First-principles data

Calculations on CdZnAl4O8 in C2/m with HSE06@PBE yield a computed band gap of 4.09 eV.

With DFT (LDA), we obtain for a two-dimensional crystal of hexagonal Ga2TeSe in P63mc (3-layer stack) a computed band gap of 0.61 eV. Experimentally, GaTe0.5Se0.5 (alloy, monoclinic, C2/m) has a band gap of 1.8 eV (nanostructure, photoluminescence).